Computed values

| Formula | Symmetry | System | Method | Remark | Result | lab value |
|---|---|---|---|---|---|---|
| CdI2-type titanium ditelluride | - | +1% [1-100] uniaxial strain | rVV10 | - | lowest optical phonon frequency at Γ (imaginary shown as negative) 95.04 cm^-1 | - |
| Li2BeSiTe4 | I-4, #82 | - | PET-OMat-S (machine-learned potential) | - | formation enthalpy -0.52 eV per atom | - |
| Ti2NiAu | P4mm, #99 | - | SCAN | - | density of states within about 0.2 eV of the Fermi energy 0.739 states/eV per atom; average Fermi velocity 2.930 10⁵ m/s | - |
| HfNb2TaC4 | P2/m, #10 | - | r²SCAN | - | V/N 11.5 Å^3/atom | - |
| half-Heusler lithium zinc nitride | - | - | GGA-PBEsol | - | mass density 5.027 g/cm^3; mean NN distance 2.100 angstrom; unit-cell parameter a 4.850 angstrom; ⟨d_NN⟩ (N site, 8-fold coordination) 2.100 angstrom | density = 4.61 g/cm³ (antifluorite type), a = 4.88 Å (antifluorite type) |
| Ga5PSb4 | I-4, #82 | - | LMBJ | - | electron band mass 0.07 m_0 | - |
| L21 FeCo2Ga | - | (001) plane strained biaxially by +2.4% | optB86b-vdW | - | net magnetic moment μ 1.25 μ_B/atom | unstrained FeCo2Ga (Fm-3m): saturation moment per atom = 1.292 μB |
| c-zirconium(IV) nitride | I-43d, #220 | - | DFT-LDA | - | calculated VBM–CBM gap 0.60 eV | band gap = 1.6 eV (cubic (c-Zr3N4)) |
| AuIn2 | Fm-3m, #225 | +1.6% uniaxial deformation along [111], cell otherwise fixed | HSE | without LO-TO splitting | highest Γ-point phonon frequency 114 cm^-1 | - |
| LaInSe2 | R3m | - | DFT-LDA | - | hole conductivity effective mass (directional harmonic mean) 0.291 m_0 | - |
| MnFePt2Ni4 | C222, #21 | - | GGA-PBEsol | - | formation enthalpy -0.14 eV per atom | - |
| Nb5Zn | P-62m, #189 | fixed Zr5Zn cell | GGA-PBEsol | - | density of states within about 0.2 eV of the Fermi energy 1.470 states/eV per atom | - |
| TiAuGa | F-43m, #216 | - | r²SCAN | - | electron band mass 0.81 m_0 | - |
| Ca2MgTe3 | P-3m1 | - | evGW0@PBEsol | - | calculated VBM–CBM gap 2.95 eV | - |
| Fr2LuAgBr6 | Fm-3m, #225 | -1.5% [110] uniaxial strain | rVV10 | - | calculated min. direct gap 3.128 eV | - |
| MgCuGa | P-62m, #189 | fixed MgCuAl cell | r2SCAN+SOC | - | density of states within about 0.2 eV of the Fermi energy 0.302 states/eV per atom | - |
| Mg2CoPtCu4 | I4/mmm, #139 | - | PBEsol+SOC | not the ground state | net magnetic moment μ 0.12 μ_B/atom | - |
| Ta3MoZn2C2 | P3m1, #156 | - | GGA-PBEsol | without LO-TO splitting | highest Γ-point phonon frequency 704 cm^-1 | - |
| TlCu3O2 | P-3m1, #164 | - | GGA-PBEsol | doubtful: it relaxed to a cell whose proportions differ from the given one's by over 8% | Debye temperature derived from elastic moduli 138.1 K | - |
| MnZn6CoN2 | I4/mmm, #139 | - | DFT-LDA | doubtful | net magnetic moment μ 0.10 μ_B/atom | - |
| LiYAuAl | F-43m, #216 | - | DFT-LDA | - | lowest optical phonon frequency at Γ (imaginary shown as negative) 147.6 cm^-1 | - |
| silicon diselenide | I-42d, #122 | (001) plane strained biaxially by +3.6% | HSE03 | - | calculated min. direct gap 3.371 eV | - |
| Cu4SiGeS4Te2 | Cm, #8 | - | HSE | - | calculated VBM–CBM gap 1.14 eV | - |
| Ag2InSnSb2 | R3m, #160 | -0.75% [0001] uniaxial strain | r²SCAN | - | V/N 25.7 Å^3/atom | - |